Calculated properties

DFT (r2SCAN) run on In3AlN3Sb in Cm finished: atomic volume = 18 A^3/atom
DFT-PBEsol run on AuAgIn2 in No. 6 (remark: doubtful: it relaxed to a cell whose proportions differ from the given one's by over 8%) finished: heat of formation = -0.1 eV/atom
DFT (LDA) run on TeSe2 in No. 5 (remark: doubtful: it relaxed to a cell whose proportions differ from the given one's by over 8%) finished: atomic volume = 25 A^3/atom
PBEsol+D3(BJ) run on NaSbO2 in C2/c (remark: doubtful: it includes the strain energy of another functional's geometry) finished: heat of formation = -1.6 eV/atom
DFT (r2SCAN) run on LiZrBi in No. 129 finished: bulk modulus = 36 GPa
DFT-PBEsol run on RbAg2AuS2 in No. 12 finished: bulk modulus = 13 GPa
DD-PBE0 run on rhombohedral BiFeO3 in R3c finished: net magnetization = 0.0 Bohr magnetons per atom [expt.: BiFeO3 (perovskite): saturation moment per atom = 0.01 μB (in a saturating field, 5 K, weak ferromagnetism of canted antiferromagnet, epitaxial film, SQUID magnetometry)]
DFT (r2SCAN) run on K2CdGeSe4 in No. 82 finished: effective mass of electrons = 0.31 m_e
MS0 run on IrZnCuGa in No. 216 finished: heat of formation = -0.1 eV/atom
DFT (LDA) run on CuAl2Ga3O8 in R3m (remark: doubtful: it includes the strain energy of another functional's geometry) finished: mixing energy relative to CuGa5O8 and CuAl5O8 in the F-43m structure = 39.02 meV atom⁻¹
DFT (r2SCAN) run on La2FeZnO6 in No. 148 finished: net magnetization = 0.4 Bohr magnetons per atom
PET-MAD-S 1.6+D3(BJ) (machine-learned potential) run on cadmium(II) selenide (CdSe) in No. 154 finished: highest phonon frequency at q = 0 for the cell used in the calculation = 204.8 1/cm
DFT (r2SCAN) run on NbW4MoC6 in No. 187 finished: a-axis length = 2.931 Å, c lattice constant = 17.05 Å, crystallographic density Dx = 13.04 g/cm^3, mean distance to the closest neighbouring atom = 2.195 Å
DFT (r2SCAN) run on CdHe2SnF6 in No. 225 finished: atomic volume = 15 A^3/atom
vdW-DF-cx run on CrB-type yttrium monosilicide finished: DOS within ~0.2 eV of EF = 0.522 states/eV per atom, ⟨vF⟩ = 4.282 10⁵ m/s
r²SCAN+SOC run on full-Heusler Ba2AuSb finished: calculated direct band gap = 1.006 eV
MACE-MPA-0 (machine-learned potential) run on Zn4VPN6 in No. 8 finished: min. optical phonon freq. at Γ (imag. as negative) = 113.5 1/cm
DFT (r2SCAN) run on In4GaAs2Bi3 in No. 160, in the In4GaAs2Sb3 lattice finished: mean distance to the closest neighbouring atom = 2.682 Å, mean bond length between the Bi site and its 4 nearest neighbours = 2.782 Å
DFT (r2SCAN) run on K2NaH2F in No. 8, +1.2% isotropic strain within the (001) plane finished: a-axis length = 19.60 Å, b-axis length = 3.769 Å, c lattice constant = 6.480 Å, crystallographic density Dx = 1.802 g/cm^3, mean distance to the closest neighbouring atom = 2.551 Å, shortest center-to-vertex distance in the K coordination polyhedron = 2.585 Å
DFT-PBEsol run on YRuO3 in No. 62, +2.4% isotropic strain within the (010) plane finished: atomic volume = 11 A^3/atom
DFT (r2SCAN) run on Ga3AlBAs5 in No. 160, in the Ga3AlBP5 lattice finished: mean distance to the closest neighbouring atom = 2.254 Å, average first-shell bond length around the As site = 2.293 Å
hybrid DFT (HSE06) run on La3YAs4 in No. 65 finished: DOS within ~0.2 eV of EF = 0.036 states/eV per atom, Voigt–Reuss–Hill shear modulus = 47.36 GPa, VRH Young's modulus = 116.6 GPa, Hill-averaged Poisson ratio = 0.231, longitudinal wave velocity of the polycrystalline aggregate = 4.789 km s⁻¹, transverse acoustic velocity vT in polycrystalline form = 2.831 km s⁻¹
DFT (r2SCAN) run on NaIn3P2Te2 in No. 115, -1% isotropic strain within the (001) plane finished: calculated direct band gap = 0.871 eV
PBEsol+D3 run on BiSbSTe2 in Cm (remark: doubtful: it includes the strain energy of another functional's geometry) finished: heat of formation = -0.2 eV/atom
r²SCAN+SOC run on W3TaRh2 in Fmm2 (remark: doubtful: it includes the strain energy of another functional's geometry) finished: heat of formation = 0.1 eV/atom
r²SCAN+D3(BJ)-ATM run on LiAgSc2S4 in No. 82 finished: min. optical phonon freq. at Γ (imag. as negative) = 51.23 1/cm, mean clamped-ion dielectric constant = 5.191, long-wavelength index of refraction (isotropic average) = 2.278, Δn (ne − no) = 0.006
SevenNet-l3i5+D3(BJ) (machine-learned potential) run on PtN2O2 in No. 166, under 1 GPa (remark: without LO-TO splitting) finished: highest optical phonon frequency at Γ = 2436 1/cm
hybrid DFT (HSE06) run on davemaoite (monocalcium silicate) in No. 221, +4.5% isotropic strain within the (110) plane finished: atomic volume = 10 A^3/atom [expt.: unstrained CaSiO3 (P-1): volume = 13.26 Å³/atom (diffraction)]
DFT (r2SCAN) run on palladium(IV) fluoride (PdF4) in No. 43, +2.4% isotropic strain within the (001) plane finished: min. optical phonon freq. at Γ (imag. as negative) = 54.23 1/cm
HSE06+BSE run on Ba2LaSbO6 in No. 148 (remark: doubtful) finished: binding energy Eb of the lowest-energy direct exciton = 0.833 eV, RI at 589 nm (incl. excitons) = 2.028
DFT (r2SCAN) run on Zn5Ag in No. 123 finished: calculated VBM–CBM gap = 0.0 eV
hybrid DFT (HSE06) run on Ge2NiF6 in No. 147 finished: net magnetization = 0.2 Bohr magnetons per atom